Formula, Space group, System, expt., Functional, Computed band-gap energy [eV]
NaAuTe, P63mc, -, -, GGA-PBEsol, 0.0
Zn2AlBiO6, R3, -1% biaxial strain in the (11-20) plane, -, GGA-PBEsol, 0.9
TeO3, R-3c, "+2.4% biaxial strain in the (0001) plane, other dimensions held", unstrained TeO3 (R-3c): band gap 3.1 eV (reanalysis of a published diffuse reflectance spectrum), MN12-SX, 2.9
trigonal HfZr3Ge2N2, P3m1, -, -, optB88-vdW, 0.0